DFT results

DFT (LDA) predicts that the (0 1 0) face of Pb2FeBiO6 (space group C2/m) (11.3 Å slab) (remark: not the ground state; doubtful: it includes the strain energy of another functional's geometry) has a specific surface energy of 0.9 J/m². DFT (PBEsol) predicts that a (100)-cut slab of Mg3La2Pd2 (film thickness ~14 Å, plane indexed on the ordered lattice, Ce replacing the outermost La atoms) has a net magnetic moment μ of 0.1 Bohr magnetons per atom. hybrid DFT (HSE06) gives the (1 1 0) face of K2MnHgCl6 (space group P-1) (10.8 Å slab) (remark: not the ground state) a mean NN distance of 2.521 angstrom, a z_max − z_min of the slab's atomic positions of 10.44 angstrom and a closest atom–atom distance of 2.316 angstrom. WC predicts that the (1 1 0) face of cadmium difluoride (space group P42/mnm) (18.1 Å slab) has a theoretical min. direct gap of 2.331 eV. Measurements on bulk CdF2 (Fm-3m) find a smallest direct gap of 8.4 eV.